Sc2H2BrCl3 [P3m1] was studied in r2SCAN with spin–orbit coupling, where its r2SCAN gap with SOC equals 3.11 eV.

monoclinic C9H10O4 [P21] was studied in r2SCAN with spin–orbit coupling, where its r2SCAN gap with SOC equals 3.88 eV.

Within r2SCAN with spin–orbit coupling, orthorhombic CsRbLi4As2 [Pmm2] is found to have a r2SCAN gap with SOC of 1.09 eV.

triclinic Rb4SnGeSe6 [P1] was studied in r2SCAN with spin–orbit coupling, where its r2SCAN gap with SOC equals 2.13 eV.

hexagonal Na2Nb2(P2O7)3 [P63/m] was studied in r2SCAN with spin–orbit coupling, where its r2SCAN gap with SOC equals 3.26 eV.

monoclinic Na3BiO4 [P2/c] was studied in r2SCAN with spin–orbit coupling, where its r2SCAN gap with SOC equals 1.68 eV. Experimentally, Na3BiO4 (P2/c) has a band gap of 2.61 eV (monoclinic, powder).

Within r2SCAN with spin–orbit coupling, triclinic C18H42B20 [P-1] is found to have a r2SCAN gap with SOC of 4.87 eV.

tetragonal Cs2TiI5Br [I4mm] was studied in r2SCAN with spin–orbit coupling, where its r2SCAN gap with SOC equals 0.79 eV.

Within r2SCAN with spin–orbit coupling, rhombohedral KNa2SbCl6 [R3] is found to have a r2SCAN gap with SOC of 3.73 eV.

Within r2SCAN with spin–orbit coupling, CaTe2 [I4/mcm] is found to have a r2SCAN gap with SOC of 0.27 eV.

tetragonal Aurivillius-phase BaBi4Ti4O15 was studied in r2SCAN with spin–orbit coupling, where its r2SCAN gap with SOC equals 1.76 eV. When BaBi4Ti4O15 (orthorhombic Aurivillius, Cmc21) is measured, the optical gap is 3.2 eV (direct, UV-vis absorption).

Within r2SCAN with spin–orbit coupling, tetragonal Al2SbAs [I-42d] is found to have a r2SCAN gap with SOC of 1.43 eV.

Within r2SCAN with spin–orbit coupling, InBr2F [C2/m] is found to have a r2SCAN gap with SOC of 3.22 eV.

Within r2SCAN with spin–orbit coupling, monoclinic C6H4BrCu2N5 [Cc] is found to have a r2SCAN gap with SOC of 1.32 eV.

Within r2SCAN with spin–orbit coupling, monoclinic BiAuF8 [P21/m] is found to have a r2SCAN gap with SOC of 1.80 eV.

C19H16N2O2S [P-1] was studied in r2SCAN with spin–orbit coupling, where its r2SCAN gap with SOC equals 2.15 eV.

Within r2SCAN with spin–orbit coupling, orthorhombic Rb2TiO3 [Cmcm] is found to have a r2SCAN gap with SOC of 4.03 eV.

RbAgThS3 [Cmcm] was studied in r2SCAN with spin–orbit coupling, where its r2SCAN gap with SOC equals 2.87 eV.

rhombohedral Sr4N2AtBr [R-3m] was studied in r2SCAN with spin–orbit coupling, where its r2SCAN gap with SOC equals 1.78 eV.

Within r2SCAN with spin–orbit coupling, cubic LiTiNiAl [F-43m] is found to have a r2SCAN gap with SOC of 0.88 eV.

Within r2SCAN with spin–orbit coupling, monoclinic CH4LaNaO7P2 [P21/c] is found to have a r2SCAN gap with SOC of 5.50 eV.

orthorhombic Sr2CeMgS5 [Cmc21] was studied in r2SCAN with spin–orbit coupling, where its r2SCAN gap with SOC equals 0.98 eV.

Ca5Ge2N6 [C2/c] was studied in r2SCAN with spin–orbit coupling, where its r2SCAN gap with SOC equals 2.53 eV.

monoclinic Pb4Te2SeS [P2/m] was studied in r2SCAN with spin–orbit coupling, where its r2SCAN gap with SOC equals 0.09 eV.